Calculated properties

orthorhombic GaZnKF$_6$ (#74)
functional: r2SCAN
mean atomic volume: 15 Å³/atom

SmGa2 (P6/mmm)
functional: r2SCAN
mean atomic volume: 22 Å³/atom
measured: volume = 21.66 Å³/atom (diffraction)

tetragonal CrWSi$_4$ (#123)
functional: r2SCAN
400–700 nm absorption cross section per volume of a sphere in water in the small-particle limit: 4.0 μm²/μm³
700–1350 nm absorption cross section per volume of a sphere in water in the small-particle limit: 1.6 μm²/μm³

tetragonal thallium indium diselenide
functional: r2SCAN
E$_g$ (r2SCAN, no SOC): 0.95 eV
measured: band gap = 1.2 eV (indirect)

orthorhombic Ga$_4$PdIrSr$_2$ (#38)
functional: r2SCAN
bare Drude plasma energy: 4.02 eV
lowest bare plasma energy over all polarisations: 2.98 eV
lowest plasmon frequency: 12.95 eV
LSPR quality factor −ε′/ε″ (λ = 633 nm): 0.74
solar energy absorption of an opaque layer: 40 %
daylight transmission at 10 nm thickness: 42 %

orthorhombic Cd$_2$Ca (#74)
functional: r2SCAN
modulus of rigidity: 16.4 GPa
Young's modulus E: 43.5 GPa
Poisson's ratio ν: 0.33
density ρ: 5.62 g/cc
incompressibility K: 41.1 GPa
universal anisotropic index: 0.85

orthorhombic SnVTa$_2$ (#40)
functional: r2SCAN
d$_{NN}$(Ta–V): 2.59 Å
NN Ta–Ta separation: 2.62 Å
d$_{NN}$(V–Sn): 2.87 Å

Rb2SnCl6 (Fm-3m)
functional: GW (G₀W₀@r²SCAN)
theoretical direct band gap: 5.37 eV
Z$_{VBM}$: 0.80
spectral weight of the quasiparticle peak at the CBM: 0.84
theoretical E$_g$^SOC: 5.35 eV
theoretical smallest same-k valence-to-conduction gap with SOC: 5.35 eV
measured: optical gap = 4.42 eV (powder, diffuse reflectance)

kukharenkoite-(La) (Ba$_2$LaC$_3$O$_9$F)
functional: r²SCAN shifted to the HSE06 gap
principal index of refraction at λ = 589 nm with vibration direction 40° from c: 1.59
index of refraction for b-polarized light (589 nm): 1.73
principal refractive index at 589 nm (28° from a): 1.74

RbTl2TiCl6 (P-1)
functional: HSE06
theoretical direct band gap: 2.75 eV
theoretical E$_g$^SOC: 2.56 eV

cubic AlNi$_4$Y (#216)
functional: r2SCAN
average atomic basin volume of yttrium from Bader analysis: 13.3 Å³
average atomic basin volume of nickel from Bader analysis: 13.8 Å³
average atomic basin volume of aluminum from Bader analysis: 12.2 Å³

monoclinic Ag$_2$PtBa$_2$ (#12)
functional: r2SCAN
Ba 5d contribution to N(E$_F$) in states per eV per Ba atom: 0.53
Pt 5d contribution to N(E$_F$) in states per eV per Pt atom: 0.16
Ag 4d contribution to N(E$_F$) in states per eV per Ag atom: 0.029

Cu2ZrGe (Cmcm)
functional: r2SCAN
Cu 3d contribution to N(E$_F$) in states per eV per Cu atom: 0.082
Zr 4d contribution to N(E$_F$) in states per eV per Zr atom: 0.86
Ge 4s contribution to N(E$_F$) in states per eV per Ge atom: 0.011
Ge 4p contribution to N(E$_F$) in states per eV per Ge atom: 0.12

hexagonal AlKGeO$_4$ (#173)
functional: r2SCAN
splitting of the top two valence bands: 0.00 eV

orthorhombic Rh$_5$VZr$_2$ (#55)
functional: r2SCAN
average net Bader charge per Zr atom: 1.72 e
average net Bader charge per V atom: 1.20 e
average net Bader charge per Rh atom: -0.93 e

monoclinic Sn$_2$ZnCa$_8$ (#12)
functional: r2SCAN
Ca 3d contribution to N(E$_F$) in states per eV per Ca atom: 0.36
Zn 3d contribution to N(E$_F$) in states per eV per Zn atom: 0.007
Sn 5s contribution to N(E$_F$) in states per eV per Sn atom: 0.006
Sn 5p contribution to N(E$_F$) in states per eV per Sn atom: 0.12